Simulation summary

According to PBEsol+SOC, tetragonal Sc2RePt3Si4 (P-4m2) has a near-Fermi-level density of states (DOS, window half-width ≈ 0.2 eV) of 0.445 states/eV per atom.
According to r2SCAN meta-GGA, tetragonal WMn2Ge (P4/mmm) has a power reflection coefficient at 589 nm of 62.64 %, a n at 193 nm of 1.599 and an extinction coefficient κ (λ = 193 nm) of 3.006.
At the r2SCAN meta-GGA level, triclinic RuCo3NiAg3 (P1) (P1-type order, 40% pairs of dissimilar atoms) shows a near-Fermi-level density of states (DOS, window half-width ≈ 0.4 eV) of 0.784 states/eV per atom, a spin polarization around the Fermi energy of -57.97 % and a highest spin magnetic moment among all atomic sites of 2.066 μ_B.
At the r2SCAN meta-GGA level, L10 FePd (P4/mmm) shows a near-Fermi-level density of states (DOS, window half-width ≈ 0.2 eV) of 0.584 states/eV per atom, a mean Fermi velocity ⟨vF⟩ of 5.292 10⁵ m/s, a spin polarization around the Fermi energy of -56.07 % and a highest spin magnetic moment among all atomic sites of 3.183 μ_B. As measured, it has an ordered moment of 3.01 μB (for Fe, extrapolated from room temperature to 0 K, by neutron diffraction).
According to GGA-PBEsol, orthorhombic Sr3Fe2O5 (Cmmm) has a formation energy from the elements of -2.12 eV/atom.
According to HSE06 hybrid DFT, hexagonal YRu2Cd3 (P6/mmm) (P = 10 GPa) has a near-Fermi-level density of states (DOS, window half-width ≈ 0.2 eV) of 0.721 states/eV per atom.
At the BEEF-vdW level, tetragonal TaZnGa2 (P4/mmm) (keeping the TaZnAl2 lattice) shows a near-Fermi-level density of states (DOS, window half-width ≈ 0.2 eV) of 0.514 states/eV per atom.
At the mBEEF level, rhombohedral As2Sb2Te3 (R-3m) (remark: doubtful) shows a near-Fermi-level density of states (DOS, window half-width ≈ 0.2 eV) of 0.111 states/eV per atom.
At the SevenNet-0 (machine-learned potential) level, Gd4SnPTe2 (P2/m) shows a bulk modulus B0 of 63 GPa.
According to PBEsol+DMFT, monoclinic RuInS4 (P21/c) has a largest lasting magnetic moment of any d shell in the paramagnetic regime of 0.155 μ_B, a maximum instantaneous local moment of a d shell of 1.378 μ_B and an effective mass enhancement of 1.074.
At the PBEsol+DMFT level, tetragonal PtNiAl2 (P4/mmm) (P4/mmm-type order, 67% pairs of dissimilar atoms) shows a largest lasting magnetic moment of any d shell in the paramagnetic regime of 0.051 μ_B, a maximum instantaneous local moment of a d shell of 0.947 μ_B and an effective mass enhancement of 1.123.
At the GGA-PBEsol level, trigonal Ga3SbAs4 (P3m1) (keeping the Ga3AlAs4 lattice) shows a near-Fermi-level density of states (DOS, window half-width ≈ 0.2 eV) of 0.360 states/eV per atom.
According to GGA-PBEsol, GaAl5P5As (P3m1) (-3.6% biaxial strain in the (0001) plane) has an average volume per atom of 19.7 Å³ per atom.
According to r2SCAN meta-GGA, cubic Tl2RbAsF6 (Fm-3m) has a threshold energy for strong absorption (10 per micrometer) of 5.570 eV, a power reflection coefficient at 589 nm of 8.351 %, a n at 589 nm of 1.813, an extinction coefficient κ (λ = 589 nm) of 0.000, a n at 193 nm of 1.921 and an extinction coefficient κ (λ = 193 nm) of 1.122.
According to revPBE0, triclinic Ag2CdZn3Ga2S8 (P1) (P = 6 GPa) has a theoretical minimum direct band gap of 3.720 eV.
According to BLYP, FeNi5Pt (Imm2) has a near-Fermi-level density of states (DOS, window half-width ≈ 0.2 eV) of 1.258 states/eV per atom, a spin polarization around the Fermi energy of -72.28 % and a highest spin magnetic moment among all atomic sites of 2.723 μ_B.
According to GGA-PBEsol, tetragonal SrMg6Al2 (P4/mmm) (under biaxial strain of -0.75% in the (001) plane) has an E(ε) − E(0) of 0.522 meV atom⁻¹ and a mean in-plane stress σ∥ (positive = tensile) of -0.418 GPa.
According to DFT-LDA, orthorhombic Ti5In (Cmmm) has a near-Fermi-level density of states (DOS, window half-width ≈ 0.2 eV) of 1.416 states/eV per atom.
According to r2SCAN meta-GGA, orthorhombic Ba3HfTi2O9 (Amm2) (under biaxial strain of -2.25% in the (010) plane) (remark: doubtful) has an E(ε) − E(0) of 15.85 meV atom⁻¹.
At the r2SCAN meta-GGA level, Zr2Rh4CoNi (Cmmm) shows a theoretical density of 10.24 g/cm3, an average nearest-neighbor distance of 2.708 Å, a cell parameter a of 7.556 Å, a lattice constant b of 7.815 Å, a lattice parameter c of 3.910 Å and an average distance from the Co site to its 12 nearest neighbors of 2.727 Å.
According to WC, tetragonal Rb2NiF5 (P4/mmm) (ferromagnetic configuration) (remark: doubtful: it includes the strain energy of another functional's geometry) has a formation energy from the elements of -2.44 eV/atom.
According to HSE06 hybrid DFT, rhombohedral Be3ZnTe3S (R3m) (Cm-type order, 50% pairs of dissimilar atoms) has an average volume per atom of 21.7 Å³ per atom.
According to rVV10, triclinic C9H7As3 (P-1) (remark: without LO-TO splitting) has a top zone-centre optical mode of 3117 cm⁻¹.
According to GGA-PBEsol, tetragonal CaInAlSe4 (I-4) (under biaxial strain of -1% in the (100) plane) has an average volume per atom of 27.1 Å³ per atom.
According to optB88-vdW, orthorhombic LaAuO2 (Pnnm) (ε_biax = +1.5% in the (010) plane, all other strains zero) has a me* of 0.47 m₀.
According to GLLB-SC, SiO2 (P6222) (+1.6% uniaxial strain along [0001]) has a me* of 0.56 m₀. As measured, SiO2 (amorphous) has an electron mass of 0.5 m_e (film, tunnelling effective mass, thermally grown thin oxide, Fowler-Nordheim tunnelling).
According to DFT-LDA, monoclinic ZnHgS2 (P21/m) has an average volume per atom of 21.2 Å³ per atom.
At the PET-OMat-S (machine-learned potential) level, tetragonal Co3Ni5 (P4/mmm) shows a formation energy from the elements of -0.01 eV/atom.
At the PBEsol0 level, KSeO2F (P21/m) shows a theoretical E_gap of 5.54 eV.
According to HSE03, LiAuAl2Se4 (I-42m) has an average volume per atom of 23.5 Å³ per atom.
According to GGA-PBEsol, an atomically thin sheet of ScSbSe3 (biaxial strain ε∥ = -0.8%) (remark: doubtful) has an ionization energy of 6.16 eV.
At the DD-RSH-CAM level, orthorhombic Y2O3 (Pbca) (keeping the In2O3 lattice) shows a theoretical minimum direct band gap of 7.864 eV. In the lab, unstrained Y2O3 (Ia-3) shows a band gap of 5.6 eV (approximate value).